DFT results

At the vdW-DF2 level, Na$_2$Ti$_2$Sb$_2$O (I4/mmm, #139) (remark: in its own antiferromagnetic order) shows a net magnetic moment of 0.00 μB per atom.
According to RPBE, post-perovskite CaIrO$_3$ has a bulk modulus of 144 GPa. Measurements on it find a bulk modulus of 180.2 GPa (powder, in situ x-ray diffraction under pressure).